Cs2NbBr4F2 (C2/m, No. 12) / r2SCAN+rVV10 / volume 32 Å³ per atom
potassium neodymium dysprosium oxide (K3NdDy2O6) (C2/m, No. 12) / r2SCAN / volume 17 Å³ per atom
double perovskite Sr2CrOsO6 (R-3, No. 148) / r2SCAN+U / volume 12 Å³ per atom
cesium indium phosphide (Cs2InP) (Amm2, No. 38) / r2SCAN+rVV10 / volume 41 Å³ per atom
SrZnSn(PO4)2 (P-1, No. 2) / r2SCAN / volume 14 Å³ per atom
Sc5Sb2Te2 (Cmce, No. 64) / r2SCAN / volume 24 Å³ per atom
YCu2O4 (C2/c) / r2SCAN / volume 11 Å³ per atom
calcium hafnium titanium oxide (Ca2HfTiO6) (P2_1/c, No. 14) / r2SCAN / volume 12 Å³ per atom
ferroelastic Pb3(PO4)2 / r2SCAN+rVV10 / volume 14 Å³ per atom; vs measured: volume = 15.05 Å³/atom (diffraction)
holmium protactinium sulfide (HoPaS4) (P2/m, No. 10) / r2SCAN+rVV10 / volume 26 Å³ per atom
NiPO4 (Cmcm) / r2SCAN+U / volume 11 Å³ per atom
Ba2PdCuAl4 intermetallic (Amm2, No. 38) / r2SCAN / volume 24 Å³ per atom
lead ruthenium fluoride (PbRuF7) (P-1, No. 2) / r2SCAN+rVV10 / volume 13 Å³ per atom
LiCr2(PO4)3 (Cc, No. 9) / r2SCAN+U / volume 12 Å³ per atom
LiCuHfSeS2 (Cmcm) / r2SCAN / volume 19 Å³ per atom
Sc4FeRu intermetallic (P4/mmm, No. 123) / r2SCAN / volume 20 Å³ per atom